With DFT-HSE06, we obtain for trigonal MgZn4O5 (P3m1, trigonal) a calculated direct band gap of 2.75 eV. As measured, Zn0.8Mg0.2O (alloy, Fm-3m) has a smallest direct gap of 4.73 eV (film, abstract says band gap).
With DFT-HSE06, we obtain for Ga2SnO4 (Ama2) a calculated direct band gap of 4.25 eV, a ρ_calc of 5.05 g/cm^3 and an energy relative to competing phases of 51 meV atom⁻¹.